{"formula": "NiO", "sg": "R-3m", "case": "nickel-site aluminum, 1 in 14", "xc": "PBEsol", "remark": "doubtful: the moment doesn't fit the electron count, so bands are partly filled on this k-mesh", "calculated largest eigenvalue gap in the neighborhood of the Fermi level [eV]": 0.685, "calculated occupied-unoccupied gap [eV]": 0.000, "observed": "undoped NiO (R-3m): band gap = 4.0 eV (powder, O K-edge x-ray emission and absorption)"}
{"formula": "(101) L10 PdPt surface", "sg": "P4/mmm", "case": "11.4 Å film", "xc": "PBEsol", "remark": "doubtful: it includes the strain energy of another functional's geometry", "E_surf [J/m²]": 1.84}
{"formula": "ordered In0.8Ga0.2As0.2P0.2Sb0.6", "sg": "Cm", "xc": "PET-OMAD-S (machine-learned potential)", "polycrystalline shear modulus in the Voigt-Reuss-Hill approximation [GPa]": 21.98, "polycrystalline Young's modulus (Hill) [GPa]": 57.28, "highest Γ-point phonon frequency of the simulation cell [1/cm]": 319.9, "ΔE_mix vs. Cm In4GaAs2Sb3 and Cm In4GaP2Sb3 [meV per atom]": -0.284, "Poisson's ratio (Voigt–Reuss–Hill average)": 0.303, "theoretical Vickers hardness (Hv, empirical model) [GPa]": 3.319}
{"formula": "Al2S3", "sg": "Cc", "case": "sulfur-site iodine (site 3 of 3), 1 in 18", "xc": "PBE", "substitution energy [eV]": 2.41}
{"formula": "Al2AsInP2", "sg": "P3m1", "case": "phosphorus-site germanium (next to 4 Al), 1 in 8", "xc": "r2SCAN", "calculated largest eigenvalue gap in the neighborhood of the Fermi level [eV]": 1.086, "calculated occupied-unoccupied gap [eV]": 0.000}
{"formula": "ordered GaP0.5Sb0.5", "case": "(11-20) slab, about 8 Å thick ({110} on the underlying cubic axes), with Bi for the outermost Sb", "xc": "HSE06", "calculated lowest direct band-gap energy E_dir [eV]": 1.820}
{"formula": "GaInO4Zn", "sg": "R3m", "case": "gallium-site lead, 1 in 4", "xc": "PBEsol", "unit-cell parameter a [Å]": 3.377, "c-axis length [Å]": 26.12, "⟨dNN⟩ (dopant site, 5-fold coordination) [Å]": 2.167, "lattice volume change on a per-atom basis [%]": 4.899}
{"formula": "AlInN3Sc", "sg": "Cc", "xc": "PET-OMAD-S (machine-learned potential)", "volume [A^3/atom]": 13.2}
{"formula": "(11-20) Al2CuN4Si surface", "sg": "P-6m2", "case": "6.3 Å film", "xc": "PBE", "E_vac − E_VBM [eV]": 5.23}
{"formula": "(010) ordered BiSbSe0.5Te2.5 surface", "sg": "Cm", "case": "8.6 Å film", "xc": "r2SCAN", "remark": "doubtful: it includes the strain energy of another functional's geometry", "E_surf [J/m²]": 0.28}
{"formula": "(11-20) ordered Ge0.5SiSn0.5C surface", "sg": "P3m1", "case": "5.3 Å film", "xc": "PBEsol", "remark": "doubtful: the gap is so narrow that the bands may be crossed or inverted", "calculated bandgap energy [eV]": 0.07}
{"formula": "ordered NiAl1.5In1.5", "sg": "P2/m", "xc": "WC", "remark": "doubtful: it includes the strain energy of another functional's geometry", "ΔE_mix vs. R-3m NiAl3 and R-3m NiIn3 [meV per atom]": 97.12}